Simulation summary

compound & space group & system & method & calculated minimum direct band gap [eV] & measured \\
\hline
Sr2TiPbO6 & Amm2 & - & PBE & 1.686 & - \\
cubic BaSnO3 & Pm-3m & - & r²SCAN & 2.029 & smallest direct gap = 3.57 eV (cubic perovskite, single crystal, 300 K, STEM-EELS) \\
ZrGeO4 & Cmmm & at the lattice parameters of TiGeO4 & PBEsol & 1.615 & - \\
SnSi5 & C2/m & - & HSE06 & 0.698 & - \\
Zr2TiSiO8 & Cmmm & - & optB88-vdW & 1.568 & - \\
NaAlSiO4 & P63 & - & PBEsol & 4.149 & - \\
Li4Cl3Br & C2/m & (010) in-plane biaxial strain of +2.4%, no out-of-plane cell relaxation & PBE0@PBE & 7.291 & - \\
MgZn3S4 & P3m1 & - & HSE06 & 3.590 & Zn0.75Mg0.25S (alloy, P63mc): band gap = 3.95 eV (film, 300 K, optical transmission) \\